First-principles data

r2SCAN+D3(BJ)-ATM run on orthorhombic AgTeS2 (Pmn21), under an applied pressure of 3 GPa finished: volume per atom = 22.3 Å^3/atom
PET-OMat-S (machine-learned potential) run on TiNi2Ga (P4/mmm) finished: volume per atom = 13.0 Å^3/atom [expt.: TiNi2Ga (Fm-3m): volume 12.71 Å³/atom (diffraction)]
DFT-PBEsol run on tetragonal SrPtSn2Ge (I4mm) finished: volume per atom = 23.7 Å^3/atom
DFT (r2SCAN) run on monoclinic Ga3BN3P (Cm) finished: volume per atom = 11.9 Å^3/atom
PET-MAD-S 1.6 (machine-learned potential) run on H-type La2Si2O7 (P-1) finished: volume per atom = 13.2 Å^3/atom [expt.: volume 13.17 Å³/atom (diffraction)]
hybrid DFT (HSE06) run on tetragonal LaAu4Ga3 (P4/mmm) finished: volume per atom = 20.2 Å^3/atom
PET-OMat-S (machine-learned potential) run on trigonal CsKGe2Sb2 (P3m1) finished: volume per atom = 35.5 Å^3/atom
DFT-PBEsol run on tetragonal CsNa2AsSe4 (I-42m) finished: volume per atom = 31.3 Å^3/atom